Computed values

monoclinic ordered Ag2Br2.5Cl0.5 [Cm] / r2SCAN+rVV10 / volume per atom 25.3 Å³ per atom
Pd2As [Fm-3m] / DFT-r2SCAN / crystallographic density Dx 9.43 g/cm3 / decomposition energy (negative if stable) 50 meV/atom / cohesive energy (E_coh) 4.01 eV/atom / DOS at EF 0.63 per eV per atom [experiment: Pd2As (palladoarsenide, P2/m): density = 10.42 g/cm³ (calculated from X-ray cell)]
trigonal Y3As2Te [P-3m1] / phonons alone in r2SCAN, at 300 K / mean free path of conduction electrons at 300 K with the r2SCAN meta-GGA 15.3 nm
geikielite (MgTiO3) [R-3] / DFT-r2SCAN / pressure coefficient of the highest zone-center phonon frequency 3.80 cm⁻¹ per GPa / Grüneisen parameter γ of the highest Γ-point mode 0.94 / pressure derivative of the highest Raman-active phonon frequency 3.80 cm⁻¹ per GPa / lowest mode Grüneisen parameter among Γ-point phonons above 50 cm⁻¹ 0.78 / bulk modulus B under hydrostatic conditions 177 GPa / frequency of the highest optical mode at q = 0 neglecting LO–TO splitting 717 cm⁻¹ [experiment: highest zone-centre phonon = 714 cm⁻¹ (powder, 293 K, Raman spectroscopy)]
Li3Au2I5 [C2221], gap: HSE06, wavelength: 589, thickness: 500 / r2SCAN+rVV10 / calculated Kane parameter Ep for the transition across the lowest direct bandgap 0.00 eV
CsBaP7 [P21/m] / r2SCAN+rVV10 / volume per atom 29.8 Å³ per atom
rhombohedral Ba2La2ZnW2O12 [R-3] / DFT-r2SCAN / volume per atom 13.5 Å³ per atom
tetragonal Tl4BaS3 [I4/mcm] / DFT-r2SCAN / hole effective mass in the heaviest direction 0.46 m0 / splitting between the top two valence bands at the VBM 0.86 eV / minimum interband spacing to the next-higher band over near-edge electron states 0.56 eV / minimum energy spacing between the highest and second-highest valence bands near the band edge 0.64 eV